Sc3CuO (1 3 0) surface (Cmcm) by DFT-r2SCAN => surface energy γ 1.30 J/m2
CaPd2Si (1 1 0) surface (Pnma) by DFT-r2SCAN => vacuum work function 3.64 eV
Mg2GaSbN4 (Pmn21) by DFT-r2SCAN => ε∞ 5.14, min. optical phonon freq. (Γ point) 109 1/cm, maximum phonon frequency ω_max at Γ (with NAC) 762 1/cm, mean polar phonon frequency 485 1/cm
Ca2InPN4 (P21) by DFT-r2SCAN => max. principal κL (300 K, BTE, r2SCAN) 8.18 W/(m·K)
Sn3SbTe2 (Immm) by r²SCAN+rVV10, with independent particles => film k at 248 nm 1.65, film n at 248 nm 0.76
InSn2BrCl4 (I4/mcm) by r²SCAN, harmonic => lowest zone-centre optical mode frequency calculated with r2SCAN (negative if imaginary) -20 1/cm, r2SCAN frequency of the highest-lying Γ phonon before the LO-TO correction 260 1/cm, lowest cell-doubling phonon frequency (r2SCAN, negative if imaginary) -21 1/cm, wavenumber of the largest imaginary mode at the r²SCAN level (written as negative, 0 if absent) -21 1/cm, maximum phonon frequency (r2SCAN) 264 1/cm
h-BN (P63/mmc) by r²SCAN+rVV10 => K0 145 GPa [expt.: bulk modulus 36.5 GPa (hexagonal (graphite-like), 300 K)]
LuHf5Si4 (Amm2) by DFT-r2SCAN => crystal density 10.61 g/cm³, energy relative to the most stable decomposition products 42 meV/atom, atomisation energy per atom 6.27 eV/atom, D(EF) 0.74 per eV per atom
Ba4Nb14O23 (Cmmm) by DFT-r2SCAN => K0 181 GPa
double perovskite Ba2ZnOsO6 by Meep, on r²SCAN => extinction ratio of the wire grid at 365 nm 11.7 dB, pass-axis transmittance of the wire grid at 365 nm 74 %
MnAl3 (I4/mmm) by DFT-PBEsol => maximum current spin polarization in any direction (electron–phonon scattering only) 0.00 %, absolute value of the average spin polarisation of the phonon-limited current 0.00 %, minimum eigenvalue of the electron-phonon resistivity tensor ρe-ph at 300 K 27.40 uOhm cm
Al2CS (I-42d) by an NMR calculation (GIPAW in r²SCAN-L) => ¹³C shielding span 14.2 ppm
Ge5Te6 (R-3m) by Boltzmann equation in r²SCAN+rVV10 (remark: without scattering by electrons; metallic, and in good metals electrons carry most of the heat; the lattice part leaves out scattering by electrons, so may be too high) => r²SCAN Wiedemann-Franz electronic thermal conductivity κel at 300 K 6.90 W/(m·K), κl,avg (300 K, phonon BTE, r2SCAN) 1.80 W/(m·K), mean phonon thermal conductivity κph at 300 K and 20 nm grain size calculated using r2SCAN with van der Waals corrections 1.22 W/(m·K)
zircon-type GdVO4 by r²SCAN+U with the gap of HSE06, with independent particles => film k at 193 nm 0.86, film n at 193 nm 2.35
cubic GaP by r²SCAN+rVV10 => formation enthalpy -0.51 eV/atom [expt.: formation enthalpy -100 kJ/mol (298 K, thermochemical tables)]
YbC6 (P63/mmc) by DFT-r2SCAN => crystal density 5.70 g/cm³, energy relative to the most stable decomposition products 61 meV/atom, atomisation energy per atom 6.88 eV/atom, D(EF) 0.25 per eV per atom